Simulation summary

compound; symmetry; case; experiment; method; result
TlGeI2Cl; Cc; -; -; r2SCAN+rVV10; E_f -0.65 eV per atom
BeTe; F-43m; -; -; DD-RSH-CAM with spin-orbit coupling; calculated DD-RSH-CAM Eg(min. direct) − Eg(fundamental) 1.76 eV
AgZrTe5; Cmcm; -; -; r2SCAN+rVV10; volume 31.8 A^3/atom
Cs2HfCl6; P-3m1; -; -; HSE06; E_f -2.17 eV per atom
CuAu2TaSe4; P-42m; -; -; PBE; "effective hole mass mh* along the direction of largest mass 4.34 m0; m*_DOS,h 0.79 m0; energy separation to the next band at the valence band maximum 0.30 eV; smallest energy separation to the next band among states near the valence band maximum 0.23 eV"
KBSe2; C2/c; element: K; -; a learned potential, harmonic, on a structure that the potential relaxed and DFT didn't; "lowest Γ-point optical phonon frequency from a machine-learned potential (negative if imaginary) 35 cm-1; ω_max(Γ) (MLIP, no LO-TO splitting) 691 cm-1; MLIP-predicted frequency of the softest cell-doubling mode (negative for an unstable mode) 19 cm-1; MLIP maximum phonon frequency 692 cm-1; mean phonon frequency ⟨ω⟩ (MLIP) 250 cm-1; MLIP ratio of the top to the bottom of the first phonon gap (1 if gapless) 1.1"
Sr4GeP4; P-43n; -; -; r2SCAN+rVV10; total magnetic moment per atom 0.00 Bohr magnetons per atom
HgCl2; R-3m; -; HgCl2 (Pnma): volume = 27.37 Å³/atom (diffraction); r2SCAN+D4; volume 25.9 A^3/atom
NaC4N3; P6_322; -; -; DD-r2SCANH; calculated band gap 6.45 eV
Pb(HCO2)2; Imm2; -; -; r2SCAN; E_f -0.99 eV per atom
double perovskite Cs2InSbCl6; -; -; -; r2SCAN+rVV10; calculated Kane energy parameter of the lowest vertical band-to-band transition 8.94 eV
HgMnS2; P-4m2; -; -; r2SCAN; "electron DOS mass 0.24 m0; electron effective mass in the lightest direction 0.24 m0; m*e along the heaviest axis 0.26 m0; interband spacing to the next-higher band at the electron band edge 1.71 eV; m*_DOS,h 6.89 m0; lowest hole effective mass in any crystal direction 2.11 m0"